Simulation summary

When CO2-I is calculated with DD-r2SCANH, the calculated band gap is 12.23 eV. We ran DFT-HSE06 on Hf4Ta2Nb2Si3Ge [C2] and found that its calculated band gap is 0.00 eV. When AgC2N3 [#62] is calculated with B1WC, the calculated band gap is 4.84 eV. When BeMg3STe3 [#160] is calculated with DFT-HSE06, the calculated band gap is 2.68 eV. When calcite-type GaBO3 (+1.6% uniaxial strain along [0001], other dimensions held) is calculated with HSE06@PBE, the calculated band gap is 5.84 eV. We ran DFT-HSE06 on ordered Mg0.25Zn0.75S [#215] (-1.5% biaxial strain in the (001) plane) and found that its calculated band gap is 3.61 eV. In the lab, Mg0.25Zn0.75S (alloy, P63mc) shows a band gap of 3.95 eV (film, 300 K, optical transmission). We ran HISS+SOC on ordered Cd0.125Hg0.5Zn0.375Te [#160] and found that its calculated band gap is 0.60 eV. When Ni4Mn3Co [#123] (+2.4% uniaxial strain along [110]) is calculated with OFR2 (remark: not the ground state), the calculated band gap is 0.00 eV. When Sc3Sb2Se [#164] (on the lattice of Y3Sb2Se) is calculated with TM, the calculated band gap is 0.00 eV. We ran DFT-HSE06 on CdZnMgSSe2 [#9] and found that its calculated band gap is 2.70 eV. When SnHfSe2Te2 [#12] (-1% biaxial strain in the (100) plane) is calculated with HSE06+D3(BJ), the calculated band gap is 0.00 eV. When Ag2RuSc3 [#123] (+2% uniaxial strain along [001]) is calculated with HSEsol, the calculated band gap is 0.00 eV. When NiSbAs [#31] is calculated with DFT (LDA), the calculated band gap is 0.00 eV. We ran DFT-HSE06 on fluorite-type In2Au (+0.75% uniaxial strain along [110]) and found that its calculated band gap is 0.00 eV. As measured, unstrained In2Au (Fm-3m) has a band gap of 0 eV (a metal, no gap). When CsGeSbI6 [#149] is calculated with DFT-r2SCAN, the calculated band gap is 2.63 eV. We ran B3LYP on InGa5As6 [P3m1] and found that its calculated band gap is 1.09 eV. We ran DFT-HSE06 on ordered Na0.5K0.5TaS2 [#164] and found that its calculated band gap is 1.20 eV. When BiLaO2Se [#11] (-1.5% uniaxial strain along [001]) is calculated with DFT-HSE06, the calculated band gap is 3.17 eV. When B3N2P [#44] (+2.4% biaxial strain in the (100) plane) is calculated with DFT-HSE06, the calculated band gap is 1.25 eV. We ran GW (G₀W₀@HSE06) on ScPO4 [#14] and found that its calculated band gap is 5.95 eV. When ScPO4 (I41/amd) is measured, the optical gap is 7.5 eV (powder, exciton peak in VUV luminescence excitation spectrum). We ran DFT-r2SCAN on SiS2 [#58] and found that its calculated band gap is 1.06 eV. We ran DFT-PBEsol on Al2Sr [#129] and found that its calculated band gap is 0.00 eV. When Bi2GeO5 [#36] is calculated with DFT-r2SCAN, the calculated band gap is 3.01 eV. In experiments on Bi2GeO5 (orthorhombic, Cmc21), the optical gap is 3.35 eV (powder, nanostructure, from absorption edge near 370 nm, nanosheet microflowers, UV-vis diffuse reflectance). We ran DFT-HSE06 on K2NiF4-type SnBa2O4 (+3% uniaxial strain along [100]) and found that its calculated band gap is 4.22 eV.